Computed values

Q: What does DFT-PBEsol give for Mn1 Pd1 [P4/mmm]?
A: The theoretical density is 9.609 g cm⁻³, the mean nearest-neighbour distance is 2.671 Å, the lattice parameter a is 2.773 Å, the c-axis lattice parameter is 3.627 Å and the mean distance between the palladium site and the 12 closest atoms is 2.705 Å.
As measured, Mn1 Pd1 (P4/mmm) has a = 2.877, c = 3.585 Å (diffraction).